Compound & Symmetry & System & Functional & Remark & Result & measured \\
\hline
WCo7 & Pmm2 & +1.5% biaxial strain in the (100) plane & PBE & - & calculated electronic band gap 0.0 eV & - \\
cubic Mo & Fm-3m, cubic & - & SevenNet-0 (machine-learned potential) & doubtful: the cell is unstable against strain in DFT & c11 111.6 GPa; c12 197.8 GPa; c44 -59.88 GPa & - \\
spinel Ga2MgO4 & Fd-3m, cubic & - & PBE & - & mean atomic volume 11 Å³ per atom & - \\
trigonal SiGe & P-3m1, trigonal & -4.5% uniaxial strain along [0001] & GFN1-xTB (tight binding) & without LO-TO splitting & highest phonon wavenumber at q = 0 (without LO–TO splitting) 432 1/cm & Si0.5Ge0.5 (diamond-type random alloy, Fd-3m): highest zone-centre phonon 490 cm⁻¹ (film, 300 K, Raman scattering) \\
orthorhombic Al2InSb2As & Imm2, orthorhombic & - & r²SCAN & - & mean atomic volume 29 Å³ per atom & - \\
WSeTe & - & sheet & PBEsol & doubtful & conduction band minimum below the vacuum level 3.9 eV & - \\
tetragonal Ga2FeS4 & P-42m, tetragonal & - & PET-OMat-S (machine-learned potential) & not the ground state & mean atomic volume 21 Å³ per atom & Ga2FeS4 (P-3m1): volume 19.91 Å³/atom (diffraction) \\
monoclinic Ni3Pt3Fe2 & C2/m, monoclinic & +2% biaxial strain in the (001) plane, other dimensions held & PBE & - & nearest-neighbor distance averaged over all atoms 2.602 Å; shortest Pt nearest-neighbour distance 2.625 Å; distance from platinum to the furthest atom in its first coordination sphere 2.816 Å & - \\
monoclinic NbTaLi2O6 & C2, monoclinic & -1% uniaxial strain along [001] & HSE06@PBE & - & calculated electronic band gap 5.7 eV & - \\
tetragonal NiCoCaAs2 & I-4m2, tetragonal & +2% biaxial strain in the (110) plane & MACE-MPA-0 (machine-learned potential) & - & strain energy 3.265 meV/atom; mean in-plane stress σ_∥ (positive = tensile) 1.468 GPa & - \\
trigonal Al5GaPAs5 & P3m1, trigonal & -1.5% biaxial strain in the (0001) plane & SevenNet-l3i5 (machine-learned potential) & - & mean atomic volume 18 Å³ per atom & - \\
orthorhombic FeTiO3 & Cmcm, orthorhombic & - & PBE & - & mean atomic volume 10 Å³ per atom & FeTiO3 (R-3): volume 10.53 Å³/atom (diffraction) \\
orthorhombic SnGe2SiO8 & Imm2, orthorhombic & at 12 GPa & PBEsol & - & electron band mass 0.29 mₑ & - \\
polar orthorhombic HfO2 & Pca2_1, orthorhombic & - & MACE-MPA-0 (machine-learned potential) & - & enthalpy of formation -3.7 eV per atom & HfO2 (phase not stated): formation enthalpy -271.5 kcal/mol, or -3.924 eV/atom (298 K) \\
W3MoS8 & Imm2 & -3% uniaxial strain along [100] & PBE+D3(BJ) & - & distance from tungsten to the furthest atom in its first coordination sphere 2.415 Å; mean lateral strain ε_lat 0.487 % & - \\
Mg5S3Se2 & R3m & - & PBEsol & - & enthalpy of formation -1.3 eV per atom & - \\
orthorhombic GaInTe2 & I222, orthorhombic & +1% biaxial strain in the (010) plane & PBE & - & distance from gallium to the furthest atom in its first coordination sphere 3.690 Å; strain component in the direction normal to (010) -0.830 % & - \\
cubic Pt3Pd & Fm-3m, cubic & - & PET-OMat-S (machine-learned potential) & - & enthalpy of formation 0.0 eV per atom & - \\
tetragonal CaO2 & I4/mmm, tetragonal & - & AM05 & - & calculated min. direct gap 2.921 eV & - \\
trigonal Zn2CdMgS4 & P3m1, trigonal & +1.5% biaxial strain in the (0001) plane, other dimensions held & HSE06+D3(BJ) & - & calculated electronic band gap 2.7 eV & - \\
PtNiTe2 & R3m & +0.75% biaxial strain in the (0001) plane & PBE+D3(BJ) & - & strain component in the direction normal to (0001) -0.896 % & - \\
hexagonal Zn2Li & P6/mmm, hexagonal & - & PBEsol & - & a 4.346 Å; c-axis lattice parameter 2.634 Å; density 5.307 g/cm³; nearest-neighbor distance averaged over all atoms 2.551 Å & - \\
cubic RbCl & Pm-3m, cubic & +1% biaxial strain in the (110) plane & PET-OMat-S (machine-learned potential) & - & mean atomic volume 32 Å³ per atom & unstrained RbCl (Fm-3m): volume 35.63 Å³/atom (diffraction) \\
orthorhombic GeSi3 & Pmn2_1, orthorhombic & +1.5% biaxial strain in the (001) plane, other dimensions held & LDA & - & wavenumber of the lowest-lying optical phonon at the Brillouin zone centre (negative if imaginary) 102.3 1/cm & - \\